First-principles data

Task: estimate the MACE-MPA-0 (machine-learned potential) result for Na2TaNbO6 in R-3.
Answer: volume 12 Å³/atom

Q: What does PET-MAD-S 1.6+D3(BJ) (machine-learned potential) give for Ge2SiN4 in P21/m?
A: The volume is 12 Å³/atom.

Measurements on NiGe (Pnma) find a volume of 13.40 Å³/atom (diffraction).
Task: estimate the r2SCAN result for orthorhombic NiGe in Pnma.
Answer: volume 13 Å³/atom

Task: estimate the MACE-MPA-0 (machine-learned potential) result for Hg3Cd2SeTe4 in Imm2.
Answer: volume 36 Å³/atom

Q: What does PBEsol give for SnCa4Sr2GeO2 in Cmmm?
A: The volume is 23 Å³/atom.

Q: What does LDA give for GeCr2SiTe6 in R3?
A: The volume is 25 Å³/atom.

Q: What does EAM (force field) give for Ni2CoFe in Pmmm?
A: The volume is 11 Å³/atom.

Q: What does PBE give for Hf2Te2HF3 in Fmmm?
A: The volume is 23 Å³/atom.

Q: What does PBE give for GaLiSSe in P3m1?
A: The volume is 18 Å³/atom.

Task: estimate the PBEsol result for Pb4GeSeTe4 in R3m.
Answer: volume 31 Å³/atom

Q: What does MACE-MPA-0 (machine-learned potential) give for TiSc2SiO7 in Cm?
A: The volume is 13 Å³/atom.

Experimentally, Sb2SeTe2 (R-3m) has a volume of 30.32 Å³/atom (302 K, diffraction).
Q: What does PBE+D3(BJ) give for Sb2SeTe2 in Pm?
A: The volume is 30 Å³/atom.

Task: estimate the PET-OMat-S (machine-learned potential) result for PtPdSi in P-62m.
Answer: volume 15 Å³/atom

Experiment gives SnO2 (P42/mnm) a volume of 11.91 Å³/atom (diffraction).
Task: estimate the PET-OMat-S (machine-learned potential) result for anatase-type SnO2 in I41/amd.
Answer: volume 14 Å³/atom

Task: estimate the PBEsol result for Pb2TaSiGe4 in P-42m.
Answer: volume 27 Å³/atom

When HgS (F-43m) is measured, the volume is 25.05 Å³/atom (diffraction).
Task: estimate the Stillinger-Weber (force field) result for beta-HgS in F-43m.
Answer: volume 25 Å³/atom

Q: What does PBE give for Ta2BiGe2Sb in P4mm?
A: The volume is 20 Å³/atom.

Q: What does SevenNet-0 (machine-learned potential) give for Li4NaRb3O4 in Pm?
A: The volume is 17 Å³/atom.

Q: What does SevenNet-0 (machine-learned potential) give for Hf2LaKO6 in Imm2?
A: The volume is 14 Å³/atom.

Q: What does PBEsol give for HfZrTi2O8 in Pm?
A: The volume is 18 Å³/atom.

In the lab, AlYO3 (P63/mmc) shows a volume of 12.34 Å³/atom (diffraction).
Task: estimate the PBEsol result for AlYO3 in R-3c.
Answer: volume 10 Å³/atom

Q: What does MACE-MPA-0+D3(BJ) (machine-learned potential) give for Sb4SeTe5 in P2/m?
A: The volume is 31 Å³/atom.

When RhGe (Pnma) is measured, the volume is 15.01 Å³/atom (diffraction).
Q: What does PET-MAD-S 1.6 (machine-learned potential) give for orthorhombic RhGe?
A: The volume is 15 Å³/atom.

When Hg2GeO4 (Fddd) is measured, the volume is 14.35 Å³/atom (diffraction).
Task: estimate the PBE+D3(BJ) result for Hg2GeO4 in Fddd.
Answer: volume 15 Å³/atom

Task: estimate the PBEsol result for In3NAsSb in Cm.
Answer: volume 25 Å³/atom

Q: What does MACE-MPA-0 (machine-learned potential) give for Al2Co in P-3m1?
A: The volume is 14 Å³/atom.

Task: estimate the PET-OMat-S (machine-learned potential) result for AlTi2N MAX phase.
Answer: volume 13 Å³/atom

In the lab, CrP (Pnma) shows a volume of 12.47 Å³/atom (diffraction).
Task: estimate the MACE-MPA-0 (machine-learned potential) result for MnP-type CrP.
Answer: volume 12 Å³/atom

Task: estimate the PBEsol result for CuZnSe2 in R3m.
Answer: volume 21 Å³/atom

Task: estimate the PBE result for SnC in P3m1.
Answer: volume 17 Å³/atom

Q: What does PBE give for Al6As5P in P31m?
A: The volume is 23 Å³/atom.

Task: estimate the r2SCAN result for FeCoNi2B2 in Fmm2.
Answer: volume 9 Å³/atom